Computed values

Calculations on ZrSn3S7Se in P3m1 with r2SCAN+rVV10+SOC yield a calculated band gap E_g of 0.82 eV. Calculations on Ga2CS in No. 115 (lattice fixed to that of Al2CS) with HSE06 yield a calculated E_g^dir of 2.779 eV. With LDA, we obtain for Mg2CdZnSe4 in P-4m2 an atomic volume of 25.2 Å³/atom. Calculations on Sb2SSeTe in No. 11 with rVV10 yield a calculated band gap E_g of 0.00 eV. With HSE03, we obtain for AlCuTi2 in No. 123 a calculated band gap E_g of 0.00 eV. With PET-OMAD-S (machine-learned potential), we obtain for 2H-AlAgO2 ((0001) plane strained biaxially by +1%) a total energy per atom referenced to zero strain of 2.397 meV per atom and an avg. in-plane stress (+ = tension) of 3.434 GPa. Calculations on D03 Fe3Si with AM05 yield an atomic volume of 10.5 Å³/atom. In the lab, Fe3Si (Fm-3m) shows a volume of 11.34 Å³/atom (diffraction). With r2SCAN, we obtain for famatinite-type Ga3InN4 an atomic volume of 12.3 Å³/atom. With r2SCAN, we obtain for wurtzite GaN in No. 186 ((11-20) plane strained biaxially by +2%) a total energy per atom referenced to zero strain of 11.37 meV per atom and an avg. in-plane stress (+ = tension) of 7.882 GPa. With PBEsol, we obtain for Pb2Sn2HgTe5 in Cm an arithmetic mean of the Voigt and Reuss shear moduli of 21.52 GPa, an E_Hill of 54.09 GPa, a Hill-averaged Poisson ratio of 0.257, a polycrystalline longitudinal sound velocity of 2.901 km/s, a transverse sound velocity v_t of the polycrystalline aggregate of 1.660 km/s and an elastic Debye temperature θ_D of 173.5 K. Calculations on trigonal Se ((10-10) plane strained biaxially by -0.75%) with rVV10 yield a lowest q = 0 optical phonon frequency ν_opt (minus sign if imaginary) of 114.8 1/cm. Calculations on NiYSi2 in No. 38 with PBEsol yield an E_f of -0.47 eV atom⁻¹. Calculations on In2RbCsI6 in No. 8 with DSH yield a calculated band gap E_g of 4.39 eV. With PBEsol, we obtain for ThCr2Si2-type Co2SrSi2 ((001) plane strained biaxially by -1%) a lowest q = 0 optical phonon frequency ν_opt (minus sign if imaginary) of 163.9 1/cm. Calculations on Hg2SSe in No. 122 with MACE-MPA-0 (machine-learned potential) yield a C44 of 21.62 GPa, a Hill-averaged Poisson ratio of 0.361, a polycrystalline longitudinal sound velocity of 2.891 km/s, a transverse sound velocity v_t of the polycrystalline aggregate of 1.350 km/s and an elastic Debye temperature θ_D of 147.2 K. With r2SCAN, we obtain for PbZn4S3Se2 in C2/m a hole effective mass m_h* harmonically averaged over directions of 0.341 m_0. Calculations on Cd4Hg2S3Te2Se in Cm with PET-OMAD-S (machine-learned potential) yield a bulk modulus B_0 of 49 GPa. With r2SCAN-L, we obtain for PdPt2Fe in No. 123 (remark: not the ground state) an atomic volume of 14.8 Å³/atom. Calculations on YLuV2Se8 in I-4 (+0.75% biaxial strain in the (001) plane) with r2SCAN yield a perpendicular strain ε_⊥ along the (001) normal of -0.879 %. Calculations on BiSnIn2Pd in No. 156 (lattice fixed to that of CuIn2SnBi) with revTPSS yield a calculated band gap E_g of 0.00 eV. With TASK, we obtain for AlInLi2Se4 in No. 82 a hole effective mass m_h* harmonically averaged over directions of 0.772 m_0. With BEEF-vdW, we obtain for InGa2Al2P3Sb2 in Cm an E_f of -0.29 eV atom⁻¹. With PBEsol, we obtain for AlCuNiZr in No. 216 an electron-phonon resistivity at 300 K of 38.8 μΩ·cm. Calculations on Ge3Si2C in No. 156 ((11-20) plane strained biaxially by +1.6%) with r2SCAN+SOC yield an atomic volume of 18.6 Å³/atom. Calculations on PbSe2 in No. 205 ((111) plane strained biaxially by +2.4%) with LDA yield a total energy per atom referenced to zero strain of 2.495 meV per atom and an avg. in-plane stress (+ = tension) of 0.589 GPa. With HSE06, we obtain for MgLiRbCl4 in No. 107 an effective mass of electrons of 0.47 m_0. Calculations on CuPtCaGe2 in No. 119 with r2SCAN yield an E_f of -0.60 eV atom⁻¹. Calculations on Al2B2AsBi3 in C2 with PBEsol (remark: without LO-TO splitting) yield a highest-frequency Γ mode without LO–TO splitting of 553 1/cm. With HSE06, we obtain for Mn2SrP2 in No. 164 (remark: doubtful: it relaxed to a cell whose proportions differ from the given one's by over 8%; without LO-TO splitting) a highest-frequency Γ mode without LO–TO splitting of 277 1/cm. Calculations on Pd6ZrHf2Mg3 in No. 71 with vdW-DF2 yield an atomic volume of 18.5 Å³/atom. With rVV10, we obtain for SnGe3Se3Te in Pm (-1.6% biaxial strain in the (001) plane) a total energy per atom referenced to zero strain of 3.110 meV per atom and an avg. in-plane stress (+ = tension) of -1.161 GPa. Calculations on RuTa2 in No. 164 with WC (remark: doubtful: it includes the strain energy of another functional's geometry) yield a relative total energy (I4/mmm phase taken as zero) of -7.76 meV per atom.